Simulation summary

Task: estimate the PBEsol0 result for calcium sulfate (No. 216) (under an applied pressure of 1 GPa).
Answer: theoretical smallest direct gap 7.564 eV

As measured, Ta2O5 (Amm2) at ambient pressure has a band gap of 4.0 eV (powder, diffuse reflectance).
Q: What does DFT-PBE give for tantalum pentoxide (No. 65) (under an applied pressure of 2.5 GPa)?
A: The theoretical smallest direct gap is 2.812 eV.

As measured, SiC (cubic, F-43m) has a smallest direct gap of 6.0 eV (300 K).
Task: estimate the PBE0@PBE result for 6H-silicon carbide.
Answer: theoretical smallest direct gap 4.793 eV

Task: estimate the HSE03 result for 2H-CuAlO2 (P63/mmc).
Answer: theoretical smallest direct gap 3.804 eV